Simulation summary

| crystal | space group | system | method | result | expt. |
|---|---|---|---|---|---|
| S$_8$Se$_2$Sn$_4$Zr | P3m1 | Bi atom occupying a Sn lattice site (site 4 of 4), Bi doping level: 8.33% | PBE+D3(BJ) | lattice constant a 3.704 Å; lattice constant c 29.27 Å; mean distance from the doped site to its 6 nearest neighbours 2.782 Å; change in volume per atom 0.902 % | - |
| CGe$_2$Si | Cm | - | DFT-PBEsol | lattice constant a 14.76 Å; lattice constant b 3.136 Å; lattice constant c 6.080 Å; density 4.462 g/cm³; mean distance to the nearest neighbour 2.023 Å; β of the conventional cell 101.3 ° | - |
| Ti3O | P-31c | - | DFT-r2SCAN | lattice constant a 5.132 Å; lattice constant c 9.472 Å | a = 5.15, c = 9.56 Å (diffraction) |
| STe$_2$Y$_2$ | Amm2 | - | DFT (LDA) | lattice constant a 9.612 Å; lattice constant b 4.384 Å; lattice constant c 7.584 Å; density 4.833 g/cm³; mean distance to the nearest neighbour 2.843 Å; mean distance from S to its 3 nearest neighbours 2.529 Å | - |
| CrTaTe4 | Pmn21 | - | rev-vdW-DF2 | lattice constant a 3.707 Å; lattice constant b 6.498 Å; lattice constant c 13.27 Å; density 7.726 g/cm³; mean distance to the nearest neighbour 2.709 Å; mean spacing of the layers 6.633 Å | - |
| MoSeTe | Pmn2$_1$ | - | PBE+D3(BJ) | lattice constant a 3.367 Å; lattice constant b 6.140 Å; lattice constant c 12.72 Å; density 7.642 g/cm³; mean distance to the nearest neighbour 2.602 Å; mean spacing of the layers 6.360 Å | - |
| MoS$_4$W | Cm | - | PBE+D3(BJ) | lattice constant a 12.15 Å; lattice constant b 3.154 Å; lattice constant c 10.93 Å; density 6.542 g/cm³; mean distance to the nearest neighbour 2.401 Å; β of the conventional cell 98.62 ° | - |
| Bi$_2$In$_2$Ni$_3$ | C2/m | - | DFT-PBE | lattice constant a 12.90 Å; lattice constant b 4.179 Å; lattice constant c 5.526 Å; density 9.694 g/cm³; mean distance to the nearest neighbour 2.649 Å; β of the conventional cell 108.6 ° | - |
| MoNb$_2$Si$_6$ | C222 | - | DFT-r2SCAN | lattice constant a 4.716 Å; lattice constant b 8.255 Å; lattice constant c 6.533 Å | - |
| Hf$_3$N$_6$OZr$_4$ | P$\bar{1}$ | dopants on nearby sites | DFT-r2SCAN | lattice constant a 6.421 Å; lattice constant b 7.207 Å; lattice constant c 8.562 Å; shortest distance between the two O atoms 3.211 Å | - |
| Ge$_2$Sc$_2$Te$_5$ | P$\bar{3}$m1 | Hg atom occupying a Sc lattice site, 1/8 substitution | rev-vdW-DF2 | lattice constant a 4.176 Å; lattice constant c 17.15 Å; mean distance from the doped site to its 6 nearest neighbours 3.338 Å; change in volume per atom 0.833 % | - |
| sphalerite (SZn) | - | N atom occupying a S lattice site, N doping level: 6.25% | DFT-PBE | lattice constant a 5.389 Å; mean distance from the doped site to its 4 nearest neighbours 1.978 Å; change in volume per atom -3.216 % | - |
| anatase-type O$_2$Zr | - | F atom occupying an O lattice site, F doping level: 12.5% | DFT-r2SCAN | lattice constant a 4.088 Å; lattice constant c 10.52 Å; mean distance from the doped site to its 3 nearest neighbours 2.236 Å; change in volume per atom 2.009 % | - |
| LiNbS3 | R-3 | Zn substituting for Li, 1 in 6 | DFT-PBEsol | lattice constant a 6.103 Å; lattice constant c 17.29 Å; mean distance from the doped site to its 6 nearest neighbours 2.510 Å; change in volume per atom -1.555 % | - |
| Mn3NiTe4 | P2/m | Sb substituting for Te (next to 5 Mn and 1 Ni), 6.25% Sb | DFT-PBE | lattice constant a 5.721 Å; lattice constant b 4.106 Å; lattice constant c 7.253 Å; mean distance from the doped site to its 6 nearest neighbours 2.760 Å; change in volume per atom -0.655 % | - |
| As$_5$GaIn$_5$P | P3m1 | - | DFT-r2SCAN | lattice constant a 4.246 Å; lattice constant c 20.83 Å | - |
| CInNbTi | P$\bar{6}$m2 | Pb atom occupying an In lattice site (next to 6 In and 6 Nb), 1/8 substitution | DFT-PBEsol | lattice constant a 3.115 Å; lattice constant c 14.31 Å; mean distance from the doped site to its 12 nearest neighbours 3.071 Å; change in volume per atom 0.369 % | - |
| Al$_3$CuPt | P3m1 | with +2% equibiaxial strain applied parallel to (0001) | DFT-PBE | lattice constant a 4.325 Å; lattice constant c 5.032 Å | - |
| La2O2Te | I4/mmm | - | DFT-PBE | lattice constant a 4.143 Å; lattice constant c 13.21 Å; density 6.406 g/cm³; mean distance to the nearest neighbour 2.637 Å; shortest distance between two atoms 2.395 Å | a = 4.123, c = 13.096 Å (X-ray diffraction) |
| CdSb$_2$Sn | P3m1 | - | DFT-PBEsol | lattice constant a 4.606 Å; lattice constant c 7.489 Å; density 5.727 g/cm³; mean distance to the nearest neighbour 2.786 Å; shortest distance between two atoms 2.728 Å | - |
| CaF$_6$Sn | R$\bar{3}$ | In atom occupying a Sn lattice site, 1/4 substitution | DFT-PBE | lattice constant a 5.963 Å; lattice constant c 14.93 Å; mean distance from the doped site to its 6 nearest neighbours 2.094 Å; change in volume per atom 3.190 % | - |
| GaAlAs2 | P1 | In substituting for Ga (site 2 of 2), 1 in 8 | DFT-r2SCAN | lattice constant a 4.032 Å; lattice constant b 6.975 Å; lattice constant c 6.981 Å; mean distance from the doped site to its 4 nearest neighbours 2.606 Å; change in volume per atom 1.403 % | - |
| HfTiCSi | Pmc21 | B substituting for C, 1 in 8 | DFT-PBE | lattice constant a 3.333 Å; lattice constant b 4.827 Å; lattice constant c 6.623 Å; mean distance from the doped site to its 2 nearest neighbours 2.086 Å; change in volume per atom 0.530 % | - |
| HfZrO4 | Pban | Y substituting for Hf, 1 in 4 | DFT-r2SCAN | lattice constant a 5.118 Å; lattice constant b 5.185 Å; lattice constant c 5.145 Å; mean distance from the doped site to its 4 nearest neighbours 2.282 Å; change in volume per atom 2.285 % | - |